Computed values

[DFT-HSE06] SnTaNF4 in P4: computed E_g^dir = 3.07 eV
[DFT-HSE06] LiBiS2 in I4_1/amd: computed E_g^dir = 1.20 eV
[DFT-HSE06] LiAsF6·3H2O in P63mc: computed E_g^dir = 6.27 eV
[DFT-HSE06] GeS in Cmcm: computed E_g^dir = 1.47 eV [experimental value: GeS (Pnma): smallest direct gap 1.59 eV (single crystal, 295 K, photoreflectance)]
[DFT-r2SCAN] Hg2NbCl7 in Cc: computed E_g^dir = 2.31 eV
[DFT-HSE06] K2Pb2O3 in R-3m: computed E_g^dir = 2.37 eV
[DFT-r2SCAN] NbP3O10 in P2_1/c: computed E_g^dir = 3.93 eV
[DFT-HSE06] KSbP2Se6 in P2_1: computed E_g^dir = 2.63 eV
[DFT-r2SCAN] Th2Si(P2O7)3 in P-1, spin polarization neglected: computed E_g^dir = 5.65 eV
[DFT-HSE06] PtPS in P2_1/c: computed E_g^dir = 2.19 eV
[DFT-HSE06] CsLi2Cl3 in Imm2: computed E_g^dir = 6.73 eV
[r2SCAN+rVV10] Li2SiTe3 in Cmc2_1: computed E_g^dir = 1.81 eV